Simulation summary

At the HSE06 hybrid DFT level, RuIn<sub>3</sub> in P4<sub>2</sub>/mnm (+2% (110) biaxial strain) shows a calculated smallest direct gap of 0.922 eV, an energy relative to the unstrained cell of 9.016 meV/atom and a mean in-plane stress, positive in tension of 3.460 GPa.
According to HSE06+D3(BJ), GeH3BCl5PPb in P21/m (at 1 GPa) has a calculated smallest direct gap of 1.883 eV.
At the GW (G0W0 from r²SCAN) level, SiGe in P-6m2 shows a calculated smallest direct gap of 1.441 eV.
According to SCAN0, CsInMo<sub>2</sub>O<sub>8</sub> in P-3m1 has a calculated smallest direct gap of 6.928 eV.
At the DFT (PBEsol) level, InPS3 in Immm shows a calculated smallest direct gap of 1.467 eV.
At the M05 level, C6H10Cl4N4Pt in P-1 (at 1.5 GPa) shows a calculated smallest direct gap of 5.346 eV.
At the r²SCAN+SOC level, YI3 in P63/m (on the lattice of NpI3) shows a calculated smallest direct gap of 2.303 eV.
According to HSE06 hybrid DFT, NaMg2AlSeS3 in Cm (-1% biaxial strain in the (010) plane) has a calculated smallest direct gap of 4.247 eV, an energy relative to the unstrained cell of 0.904 meV/atom and a mean in-plane stress, positive in tension of -0.549 GPa.
At the DFT (PBEsol) level, Al<sub>4</sub>PAsSb<sub>2</sub> in Cm (-1.5% [001] uniaxial strain) shows a calculated smallest direct gap of 0.973 eV.
As measured, Mg2SiO4 (forsterite, Pnma) has an optical gap of 7.5 eV (single crystal, onset of absorption, possibly excitonic, band gap may be higher, optical transmission). At the B3LYP level, Mg2SiO4 in I-42d shows a calculated smallest direct gap of 7.007 eV.
According to BLYP, Ca2TiSnPN3 in Pm (+1.2% biaxial strain in the (001) plane) has a calculated smallest direct gap of 0.188 eV.
At the HSE06 hybrid DFT level, Si2N2O in Cmc21 shows a calculated smallest direct gap of 6.618 eV.
At the HSE06 hybrid DFT level, Cs3ScF6 in Fm-3m shows a calculated smallest direct gap of 8.348 eV.
At the rev-vdW-DF2 level, monoclinic Lu2OIBr in C2/m (remark: doubtful: the gap is so narrow that the bands may be crossed or inverted) shows a calculated smallest direct gap of 0.179 eV.
At the HSE06 hybrid DFT level, MgHfN<sub>2</sub> in P3m1 shows a calculated smallest direct gap of 4.439 eV.
According to HSE06 hybrid DFT, Pb<sub>5</sub>Se<sub>4</sub>Te in R3m has a calculated smallest direct gap of 1.693 eV.
According to HSE06+D3(BJ), C<sub>20</sub>H<sub>19</sub>NO<sub>4</sub> in P-1 ((010) in-plane biaxial strain of -3.6%, no out-of-plane cell relaxation) has a calculated smallest direct gap of 2.674 eV.
According to HSE06 hybrid DFT, PbBiPO<sub>6</sub> in P312 (lattice fixed to that of BaBiPO<sub>6</sub>) has a calculated smallest direct gap of 3.003 eV.
At the HSE06 hybrid DFT level, AgAl3P2Se2 in P-4m2 shows a calculated smallest direct gap of 2.243 eV.
At the BLYP+D3(BJ) level, Cd<sub>6</sub>S<sub>5</sub>Se in R3m (under 0.5 GPa) shows a calculated smallest direct gap of 0.862 eV.
At the HSEsol level, TiSn2S6 in P-31m (on the lattice of HfSn2S6) shows a calculated smallest direct gap of 1.037 eV.
According to HSE06 hybrid DFT, double perovskite Ba<sub>2</sub>YSbO<sub>6</sub> in Fm-3m has a calculated smallest direct gap of 5.755 eV.
At the evGW0@r²SCAN level, Y2CuAgO4 in P-6m2 shows a calculated smallest direct gap of 3.721 eV.
In the lab, ZnSnO3 (R3c) shows a band gap of 3.4 eV. According to DFT (PBEsol), LiNbO3-type ZnSnO3 in R3c has a calculated smallest direct gap of 1.201 eV.
At the HSE06+D3 level, Hf4Se5S3 in Pm (Pm order with 50% unlike pairs) shows a calculated smallest direct gap of 1.198 eV and an energy relative to the Pm order with 54% unlike pairs of 0.347 meV/atom.
According to HSE12s, C<sub>8</sub>H<sub>18</sub>N<sub>2</sub>Te<sub>4</sub> in C2/m has a calculated smallest direct gap of 1.720 eV.
In the lab, unstrained SiO2 (P42/mnm) shows an optical gap of 8.75 eV (single crystal, 290 K, optical absorption threshold). According to DSH, orthorhombic tridymite (silica) in C222<sub>1</sub> ((010) in-plane biaxial strain of +2.4%, no out-of-plane cell relaxation) has a calculated smallest direct gap of 10.62 eV.
At the HSE06 hybrid DFT level, PbHg<sub>4</sub>SeTe<sub>4</sub> in Imm2 shows a calculated smallest direct gap of 1.133 eV and a hole mass (harmonic mean over directions) of 2.074 m_e.
At the evGW@r²SCAN level, C<sub>8</sub>H<sub>10</sub>N<sub>2</sub> in P2<sub>1</sub>/c (under 4 GPa) shows a calculated smallest direct gap of 9.644 eV.
At the GW (G0W0 from PBE) level, CoAsS (cobalt sulfarsenide) in P2<sub>1</sub>3 shows a calculated smallest direct gap of 1.417 eV.
According to PBE0, Cs<sub>3</sub>Na<sub>3</sub>P<sub>2</sub> in P3m1 has a calculated smallest direct gap of 0.837 eV.
When unstrained Ag2ZnSiS4 (monoclinic, Pc) is measured, the band gap is 3.28 eV (direct). At the DFT (PBEsol) level, wurtz-kesterite Ag<sub>2</sub>ZnSiS<sub>4</sub> (+0.5% [001] uniaxial strain) shows a calculated smallest direct gap of 1.749 eV.